Computed values

LDA gives a (10-10) thin film of TaN (about 7 Å thick) a unit-cell parameter a of 2.876 Å, a cell length b of 5.148 Å, an avg. NN distance r_NN of 2.063 Å and an out-of-plane distance between the outermost atoms of 5.557 Å.
PBEsol predicts that a (110) thin film of Hg2K (about 9 Å thick) has a unit-cell parameter a of 6.497 Å, a cell length b of 6.497 Å, an avg. NN distance r_NN of 3.151 Å and an out-of-plane distance between the outermost atoms of 7.842 Å.
r2SCAN gives BeTeO4 [I-4] a unit-cell parameter a of 4.911 Å and a lattice constant c of 7.362 Å.
r2SCAN gives the point defect P_Sb (site 1 of 5) in AlGa4Sb5 [Cm] (1 in 15) a unit-cell parameter a of 14.28 Å, a cell length b of 4.317 Å, a lattice constant c of 10.55 Å, a doped-site bond distance d_avg, averaged over the 4 nearest neighbours of 2.427 Å and a relative change in volume per atom of -2.352 %.
PBE predicts that the point defect Ti_Sc in VScC2 [R-3m] (14.3% Ti) has a unit-cell parameter a of 3.063 Å, a lattice constant c of 15.32 Å, a doped-site bond distance d_avg, averaged over the 6 nearest neighbours of 2.201 Å and a relative change in volume per atom of -1.391 %.
PBE predicts that the point defect Al_Be in alpha-quartz BeF2 [P3121] (1 in 9) has a unit-cell parameter a of 4.978 Å, a lattice constant c of 5.200 Å, a doped-site bond distance d_avg, averaged over the 4 nearest neighbours of 1.838 Å and a relative change in volume per atom of 6.322 %.
PBEsol gives MoTaN2 [P-3m1] a unit-cell parameter a of 2.863 Å, a lattice constant c of 5.734 Å, a density of 12.44 g/cm3, an avg. NN distance r_NN of 2.183 Å and a shortest interatomic distance d_min of 2.179 Å.
r2SCAN predicts that the point defect Hf_Ta in TaSiAs [P4/nmm] (1 in 8) has a unit-cell parameter a of 3.511 Å, a lattice constant c of 7.922 Å, a doped-site bond distance d_avg, averaged over the 9 nearest neighbours of 2.725 Å and a relative change in volume per atom of 1.034 %.
Experiment gives CdH2O2 (P-3m1) a = 3.496 Å (brucite type). r²SCAN+rVV10 gives CdH2O2 [P-3m1] a unit-cell parameter a of 3.511 Å and a lattice constant c of 4.551 Å.
r2SCAN gives the point defect Mo_Nb in NbTaC2 [C2/m] (12.5% Mo) a unit-cell parameter a of 10.46 Å, a cell length b of 3.155 Å, a lattice constant c of 5.486 Å, a doped-site bond distance d_avg, averaged over the 6 nearest neighbours of 2.249 Å and a relative change in volume per atom of -0.394 %.
PBE predicts that the point defect Al_Sc in InScYN3 [I4mm] (1 in 5) has a unit-cell parameter a of 3.363 Å, a lattice constant c of 13.95 Å, a doped-site bond distance d_avg, averaged over the 6 nearest neighbours of 2.306 Å and a relative change in volume per atom of -0.490 %.
r2SCAN predicts that the point defect Ag_Zn (site 3 of 3) in Zn2MgO3 [Pmm2] (6.25% Ag) has a unit-cell parameter a of 3.236 Å, a cell length b of 9.689 Å, a lattice constant c of 4.572 Å, a doped-site bond distance d_avg, averaged over the 4 nearest neighbours of 2.209 Å and a relative change in volume per atom of 1.225 %.
PBE predicts that SiGe [P3m1] has a unit-cell parameter a of 3.969 Å, a lattice constant c of 9.722 Å, a density of 3.784 g/cm3, an avg. NN distance r_NN of 2.411 Å and a shortest distance between non-H atoms of 2.371 Å.
PBEsol predicts that the point defect Ca_Li in O3-CoLiO2 (1 in 7) has a unit-cell parameter a of 2.862 Å, a lattice constant c of 14.12 Å, a doped-site bond distance d_avg, averaged over the 6 nearest neighbours of 2.207 Å and a relative change in volume per atom of 5.819 %.
PBE gives CoPdSi4 [P4/mmm] a unit-cell parameter a of 3.811 Å and a lattice constant c of 5.951 Å.
When Cr2ZnO4 (I41/amd) is measured, a = 5.889, c = 8.317 Å (6.9 K, synchrotron X-ray powder diffraction). PBEsol predicts that Cr2ZnO4 [I41/amd] has a unit-cell parameter a of 5.894 Å and a lattice constant c of 8.157 Å.
Measurements on ZnO (Fm-3m) find a = 4.28 Å (NaCl type) and a density of 6.91 g/cm³ (rock salt). PBE predicts that B1 ZnO has a unit-cell parameter a of 4.338 Å, a density of 6.620 g/cm3, an avg. NN distance r_NN of 2.169 Å and a shortest interatomic distance d_min of 2.169 Å.
PBE+D3(BJ) predicts that the point defect Cl_Se (site 2 of 2) in Pt3S2Se4 [P-3m1] (1 in 16) has a unit-cell parameter a of 3.701 Å, a lattice constant c of 14.44 Å, a doped-site bond distance d_avg, averaged over the 3 nearest neighbours of 2.547 Å and a relative change in volume per atom of 0.543 %.
r2SCAN predicts that the point defect Zr_Sc in B2 RuSc (12.5% Zr) has a unit-cell parameter a of 3.201 Å, a doped-site bond distance d_avg, averaged over the 8 nearest neighbours of 2.762 Å and a relative change in volume per atom of 0.705 %.
PBE gives the point defect Ga_Li (site 2 of 2) in NaBaLi4Si2 [Pmm2] (12.5% Ga) a unit-cell parameter a of 4.540 Å, a cell length b of 6.268 Å, a lattice constant c of 6.419 Å, a doped-site bond distance d_avg, averaged over the 6 nearest neighbours of 2.649 Å and a relative change in volume per atom of -0.724 %.
PBEsol predicts that Pt3PdSi4 [Amm2] has a unit-cell parameter a of 3.407 Å, a cell length b of 6.760 Å and a lattice constant c of 9.902 Å.
Experimentally, Pt3Sc2Si2 (Pbam) has a = 6.349, b = 8.68, c = 4.032 Å (298 K, diffraction, on the paper's own axes). PBE gives Pt3Sc2Si2 [Pbam] a unit-cell parameter a of 6.415 Å, a cell length b of 8.741 Å, a lattice constant c of 4.068 Å, a density of 10.65 g/cm3, an avg. NN distance r_NN of 2.540 Å and a shortest interatomic distance d_min of 2.414 Å.
PBE gives the point defect Ag_In (site 1 of 3) in SnIn3Pt2 [R3m] (16.7% Ag) a unit-cell parameter a of 4.582 Å, a lattice constant c of 22.28 Å, a doped-site bond distance d_avg, averaged over the 4 nearest neighbours of 2.802 Å and a relative change in volume per atom of -1.740 %.
r2SCAN predicts that GaIn3P4 [P3m1] has a unit-cell parameter a of 4.087 Å and a lattice constant c of 26.97 Å.